Simulation summary

With DFT (r2SCAN), we obtain for RhSb (Pnma) a V/N of 18.6 Å3/atom. Measurements on RhSb (Pnma) find a volume of 18.26 Å³/atom (diffraction).

Calculations on LiErS2 (R-3m) with r2SCAN+rVV10 yield an incompressibility of 56 GPa.

Calculations on MgInGaO4 (Imma) with DFT (r2SCAN) yield a calculated density of 5.74 g cm⁻³, an energy above the convex hull of competing phases of 41 meV atom⁻¹ and a cohesive energy (E_coh) of 4.86 eV/atom.

Calculations on AgZn2GaSe4 (I-42m) with DFT (r2SCAN) yield a calculated density of 5.45 g cm⁻³, an energy above the convex hull of competing phases of 9 meV atom⁻¹ and a cohesive energy (E_coh) of 3.03 eV/atom.

With DFT (r2SCAN), we obtain for the (10-11) surface of 6H-BaTcO3 (P63/mmc) (remark: may be polar) an E_surf of 1.28 J/m².

Calculations on KNdPdO3 (C2/m) with r2SCAN+U+rVV10 yield a V/N of 15.3 Å3/atom. As measured, KNdPdO3 (C2/m) has a volume of 15.45 Å³/atom (294 K, diffraction).

Calculations on Ba2FeUO6 (Fm-3m) with DFT (r2SCAN) yield a calculated density of 7.53 g cm⁻³, an energy above the convex hull of competing phases of -20 meV atom⁻¹ and a cohesive energy (E_coh) of 6.15 eV/atom.

With DFT (r2SCAN), we obtain for Cs4KHg3F12 (Im-3m) a calculated density of 5.84 g cm⁻³, an energy above the convex hull of competing phases of -14 meV atom⁻¹, a cohesive energy (E_coh) of 3.07 eV/atom and a total density of states (TDOS) at E_F of 0.30 per eV per atom.